Computed values

[mBJ] Ag2TlPO4 in I-42m, tetragonal: electron effective mass = 0.60 m0
[optB86b-vdW] LaNiCu2 in R-3m, on the lattice of SrNiCu2: electronic DOS in a window of about ±0.2 eV centered on the Fermi energy = 0.922 states/eV per atom, average vF = 2.550 10⁵ m/s
[r2SCAN meta-GGA] intermetallic V6Pd2CuAu in Amm2, orthorhombic (remark: without LO-TO splitting): highest optical phonon frequency at Γ = 320 cm⁻¹
[EV93] barium strontium indium oxide BaSrIn4O8 in P-31m, trigonal: electron effective mass = 0.33 m0
[DFT-LDA] SO2 in Aea2, orthorhombic, under 3 GPa: lowest optical phonon frequency at Γ (imaginary shown as negative) = 92.05 cm⁻¹
[HSE06 hybrid DFT] MgAl2HfO6 in R3: theoretical electronic band gap = 6.96 eV
[r2SCAN meta-GGA] Hf2ZrTa3Ti6 in Cmmm: volume per atom = 18.8 Å^3/atom
[SCAN+rVV10] Sb2InGaS6 in R3: electron effective mass = 9.21 m0
[r2SCAN+SOC] yttrium gallium carbide Y2GaC in R-3m, rhombohedral: electronic DOS in a window of about ±0.2 eV centered on the Fermi energy = 0.743 states/eV per atom, average vF = 3.225 10⁵ m/s
[mBEEF] barium palladium gallium silicide BaPdGaSi2 in I4mm, tetragonal: volume per atom = 20.4 Å^3/atom
[HSE06 hybrid DFT] TiPTe in Immm, orthorhombic: electronic DOS in a window of about ±0.2 eV centered on the Fermi energy = 0.080 states/eV per atom, Hill-averaged shear modulus GH = 94.42 GPa, isotropic Young's modulus in the Voigt–Reuss–Hill (VRH) scheme = 221.6 GPa, VRH Poisson's ratio = 0.173, speed of sound (longitudinal, polycrystalline) = 6.196 km s⁻¹, shear sound speed (polycrystalline) = 3.895 km s⁻¹
[r2SCAN+SOC] intermetallic ZnAg in P-3m1, trigonal: volume per atom = 15.8 Å^3/atom [experiment: ZnAg (Pm-3m): volume = 15.72 Å³/atom (diffraction)]
[rev-vdW-DF2] InSbS3 in Cmc2_1, orthorhombic: electron effective mass = 0.35 m0
[SevenNet-0 (machine-learned potential)] hafnium niobium nitride HfNbN2 in P-3m1, trigonal: K0 = 298 GPa
[SCAN] barium strontium calcium arsenide BaSr2Ca3As6 in R32, rhombohedral: ΔE_mix vs. P-6m2 BaCaAs2 and P-6m2 SrCaAs2 = 6.912 meV atom⁻¹
[HSE06 hybrid DFT] titanium vanadium carbide TiV3C4 in Pmm2, orthorhombic (remark: without LO-TO splitting): highest optical phonon frequency at Γ = 735 cm⁻¹
[r2SCAN meta-GGA] InGa3Al2Sb6 in P3m1 (remark: doubtful: the gap is so narrow that the bands may be inverted): reciprocal of the direction-averaged inverse hole effective mass = 0.107 m0
[r2SCAN meta-GGA] Ge5Sn3 in R3m, rhombohedral (remark: without LO-TO splitting): highest optical phonon frequency at Γ = 260 cm⁻¹
[PBEsol on HSE06 bands with spin–orbit coupling] tin silicide SnSi3 in P-4m2, tetragonal (remark: doubtful): hole drift mobility μp (⊥ c, T = 300 K) = 3428 cm² V⁻¹ s⁻¹, hole mobility μh along [001] at 300 K = 3279 cm² V⁻¹ s⁻¹, longitudinal hole mobility μh (along the stress, T = 300 K) = 3428 cm² V⁻¹ s⁻¹, average hole mobility perpendicular to the stress at 300 K = 3353 cm² V⁻¹ s⁻¹
[mBEEF] intermetallic YTi2Ru3 in P4/mmm, tetragonal: formation energy = -0.65 eV/atom
[r2SCAN meta-GGA] NdCoSi3 in I4mm: volume per atom = 16.1 Å^3/atom
[r2SCAN+D3(BJ)] ZrSn2Se6 in P-3m1: electron effective mass = 0.44 m0
[r2SCAN meta-GGA] yttrium lutetium tungsten oxide Y4Lu2WO12 in P-1, triclinic: mass per unit volume = 7.120 g cm⁻³, average distance from each atom to its closest neighbor = 2.084 Å, cell parameter a = 6.361 Å, b-axis lattice constant = 6.399 Å, cell parameter along the c axis = 6.446 Å, mean interatomic distance between yttrium and its 7 nearest neighbouring atoms = 2.340 Å
[DFT-LDA] tin germanide Sn3Ge in C2/m, monoclinic: formation energy = 0.06 eV/atom